hexagonal LiSrSb in P-6m2 / r²SCAN / mean atomic volume: 28.9 Å3/atom; vs expt.: LiSrSb (Pnma): volume = 27.29 Å³/atom (diffraction)
cubic SnCu2Zr in Fm-3m / PBEsol+SOC / mean atomic volume: 16.1 Å3/atom
orthorhombic PbGe3Si in Imm2 / GGA-PBEsol / mean atomic volume: 25.3 Å3/atom
monoclinic PbSnIn8 in C2/m, -1.6% (010) biaxial strain / r²SCAN / mean atomic volume: 26.7 Å3/atom
tetragonal BiBa4Te2Br in I4/mmm / PBEsol+D3 / mean atomic volume: 40.6 Å3/atom
Pb3SnS4 in R-3m, -1.2% biaxial strain in the (0001) plane / GGA-PBEsol / mean atomic volume: 24.9 Å3/atom
orthorhombic TiHfN in Cmmm / PET-MAD-S 1.6 (machine-learned potential) / mean atomic volume: 13.8 Å3/atom
tetragonal RuMoW in P4/nmm / HSE / mean atomic volume: 15.2 Å3/atom
WAg2 in Immm / GGA-PBEsol / mean atomic volume: 16.1 Å3/atom
SiC in P42/mnm, -0.8% biaxial strain in the (001) plane / r²SCAN / mean atomic volume: 10.6 Å3/atom; vs expt.: unstrained SiC (R3m): volume = 10.33 Å³/atom (diffraction)
K3F2Br in Immm, +3% uniaxial strain along [100] / HSE / mean atomic volume: 26.3 Å3/atom
rhombohedral AlGaNP in R3m, +0.5% (0001) biaxial strain / r²SCAN / mean atomic volume: 15.6 Å3/atom
tetragonal SiS2 in I-42d, -1.6% biaxial strain in the (100) plane / SG4 / mean atomic volume: 21.0 Å3/atom; vs expt.: unstrained SiS2 (I-42d): volume = 21.34 Å³/atom (diffraction)
trigonal Zr2YN3 in P-3m1 / PET-OMat-S (machine-learned potential) / mean atomic volume: 12.8 Å3/atom
tetragonal ZnRu3V2 in P4/mmm / OFR2 / mean atomic volume: 13.2 Å3/atom
Al2PSb in R3m / HISS / mean atomic volume: 24.4 Å3/atom
tetragonal Ga2AgLiTe4 in I-4, +1.2% [110] uniaxial strain / r²SCAN / mean atomic volume: 30.5 Å3/atom
rhombohedral AlTe in R-3m / LDA / mean atomic volume: 29.6 Å3/atom
ZrTe2 in P21/m / GGA-PBEsol / mean atomic volume: 27.9 Å3/atom
tetragonal AuBa4LiC2O10 in I-42m / HSE / mean atomic volume: 14.6 Å3/atom
Mg4LaY in F-43m, -1.5% biaxial strain in the (110) plane / HSE / mean atomic volume: 26.7 Å3/atom
orthorhombic Ga5Co2La in Immm / r²SCAN / mean atomic volume: 16.8 Å3/atom
tetragonal RuTa5 in P4/mmm / r2SCAN+SOC / mean atomic volume: 17.2 Å3/atom
tetragonal PbCsCl3 in I4/mcm / HSE / mean atomic volume: 36.1 Å3/atom; vs expt.: PbCsCl3 (Pm-3m): volume = 35.22 Å³/atom (diffraction)